Computed values

| Crystal | Space group | Case | Functional | Remark | Mean atomic volume [Å³/atom] | expt. |
|---|---|---|---|---|---|---|
| Ga4N3As | Pmm2 | - | optB88-vdW | - | 14 | - |
| SrZrO3 | Imma | - | hybrid DFT (HSE06) | - | 14 | SrZrO3 (Pnma): volume 13.79 Å³/atom (diffraction) |
| ZrPd2Cu | I4/mmm | - | AM05 | - | 15 | - |
| L12 Pt3Sn | Pm-3m | - | BEEF-vdW | - | 17 | volume 16.00 Å³/atom (diffraction) |
| TiNiPd2 | P4/mmm | - | HISS | - | 13 | - |
| SrGa2 | P6/mmm | - | PET-OMat-S (machine-learned potential) | - | 26 | - |
| MgTi2Ir3 | P4/mmm | - | DFT (r2SCAN) | - | 15 | - |
| Ti2GeO | R3m | - | DFT (r2SCAN) | - | 13 | - |
| WRu3 | I4/mmm | - | DFT-PBEsol | - | 14 | - |
| chalcopyrite CuGaSe2 | I-42d | at 2 GPa | DFT (LDA) | - | 20 | CuGaSe2 (I-42d) at ambient pressure: volume 21.76 Å³/atom (293 K, diffraction) |
| Cu2HgSiSTe2Se | Cm | - | PET-OMat-S (machine-learned potential) | - | 25 | - |
| CaRh3InGe | P-6m2 | - | DFT (r2SCAN) | - | 19 | - |
| Pd2Ni3In3 | P-62m | - | DFT (r2SCAN) | - | 16 | - |
| TaMo6 | R-3m | +2% biaxial strain in the (0001) plane | EAM (force field) | - | 16 | - |
| ZrPt2Zn | Fm-3m | - | PET-OMAD-S (machine-learned potential) | - | 16 | - |
| TaNbMo8 | Cmmm | (001) in-plane biaxial strain of +2% | DFT (r2SCAN) | - | 16 | - |
| BeMgCd2Te4 | P-42m | - | r²SCAN-L | - | 31 | - |
| HgPbS2 | P-4m2 | - | hybrid DFT (HSE06) | - | 31 | - |
| Ni2CuGa | I-4m2 | - | DFT (r2SCAN) | - | 11 | - |
| LaGdLu2Co4Si4 | Imm2 | - | HISS | doubtful: the cell isn't fully relaxed | 18 | - |
| CsZnAs | C2/m | - | DFT (r2SCAN) | - | 33 | - |
| SnGeSi6 | P-42m | (001) in-plane biaxial strain of -1.2% | DFT-PBEsol | - | 22 | - |
| Ti4Ta4SiGe3 | Amm2 | - | DFT (r2SCAN) | - | 17 | - |
| RbCoSe2 | I-4m2 | - | PET-OMat-S (machine-learned potential) | - | 26 | - |